Calculations on tetragonal ordered ZnSe0.125Te0.875 (P-42m) with HISS yield a theoretical min. direct gap of 2.618 eV.
Calculations on trigonal Ge3SeTe2 (P3m1) (+2.4% equibiaxial strain in (0001), other strain components zero) with hybrid DFT (HSE06) yield a theoretical min. direct gap of 1.061 eV, an E(ε) − E(0) of 10.71 meV per atom and an average in-plane stress (σxx + σyy)/2 (tensile > 0) of 2.611 GPa.
With hybrid DFT (HSE06), we obtain for hexagonal RbYS2 (P6_3/mmc) (biaxially strained by +1.5% in the (10-10) plane) a theoretical min. direct gap of 4.039 eV, an E(ε) − E(0) of 3.449 meV per atom and an average in-plane stress (σxx + σyy)/2 (tensile > 0) of 1.318 GPa.
With AM05, we obtain for trigonal ordered AlAs0.25Sb0.75 (P3m1) (uniaxially strained by +3% along [0001], zero transverse strain) a theoretical min. direct gap of 0.207 eV.
Calculations on rhombohedral NaTlSe2 (R-3m) (fixed NaTlS2 cell) with hybrid DFT (HSE06) yield a theoretical min. direct gap of 0.981 eV.
Calculations on orthorhombic ordered AlP0.5As0.5 (Pmn2_1) with HISS yield a theoretical min. direct gap of 2.380 eV.
Calculations on monoclinic AsS2 (C2/m) (fixed SbS2 cell) with B3LYP yield a theoretical min. direct gap of 2.312 eV.
With DFT (r2SCAN), we obtain for monoclinic Cd3SSeTe (Cm) a theoretical min. direct gap of 0.940 eV.
With hybrid DFT (HSE06), we obtain for rhombohedral Pb3CdSe2Te2 (R3m) (fixed Hg3CdSe2Te2 cell) a theoretical min. direct gap of 0.865 eV.
Calculations on monoclinic Cu2CdGeSTe3 (Cm) with HISS yield a theoretical min. direct gap of 1.277 eV and a hole effective mass (harmonic mean over directions) of 0.256 mₑ.
With DFT (PBEsol), we obtain for CdZn3O4 (P-4m2) (on the lattice of MgZn3O4) a theoretical min. direct gap of 0.249 eV. Experiment gives CdZn3O4 (alloy, P63mc) a band gap of 2.46 eV (film, near-band-edge luminescence).
With TPSSh, we obtain for AgTl2TaO4 (Cm) a theoretical min. direct gap of 3.202 eV.
Calculations on trigonal Sc3YO6 (P3m1) with DD-r2SCANH yield a theoretical min. direct gap of 6.516 eV.
With hybrid DFT (HSE06), we obtain for orthorhombic ordered Ga0.2Al0.8P (Imm2) (fixed GaAl4As5 cell) a theoretical min. direct gap of 2.555 eV.
With DFT (r2SCAN), we obtain for tetragonal Zn2GaPN4 (I-4) a theoretical min. direct gap of 3.388 eV.
Calculations on tetragonal Ti4Ni4In2BiSb (I-4) (-1.5% equibiaxial strain in (001), other strain components zero) with HSEsol yield a theoretical min. direct gap of 0.584 eV, an E(ε) − E(0) of 8.370 meV per atom and an average in-plane stress (σxx + σyy)/2 (tensile > 0) of -5.540 GPa.
With hybrid DFT (HSE06), we obtain for orthorhombic IrAlS (Pmn2_1) a theoretical min. direct gap of 1.605 eV.
Calculations on monoclinic AuTlBr4 (C2/m) (biaxially strained by -2.25% in the (010) plane) with CAM-B3LYP yield a theoretical min. direct gap of 4.208 eV.
With mBJ+SOC, we obtain for hexagonal LiAuGe2 (P-6m2) a theoretical min. direct gap of 0.616 eV.
Calculations on tetragonal ordered In0.4Ga0.6P (I-4m2) (fixed In2Ga3As5 cell) with hybrid DFT (HSE06) yield a theoretical min. direct gap of 1.169 eV. Measurements on In0.4Ga0.6P (alloy, F-43m) find an optical gap of 1.85 eV (approximate, 3.5-4 nm film made by ion implantation on GaP(111), optical absorption).
With DFT (r2SCAN), we obtain for monoclinic Y2Ge2O7 (C2/m) (biaxially strained by +1% in the (001) plane) a theoretical min. direct gap of 4.692 eV.
With evGW0@PBEsol, we obtain for monoclinic Ba2CuAgCd2S5 (Cm) (biaxially strained by +0.75% in the (001) plane) a theoretical min. direct gap of 1.744 eV.
With DFT (r2SCAN), we obtain for cuprite Cu2O (+3% equibiaxial strain in (110), other strain components zero) a theoretical min. direct gap of 0.627 eV. In experiments on unstrained Cu2O (cuprite, Pn-3m), the band gap is 2.0 eV.
Calculations on MgV2O6 (C2/m) with hybrid DFT (HSE06) yield a theoretical min. direct gap of 4.466 eV.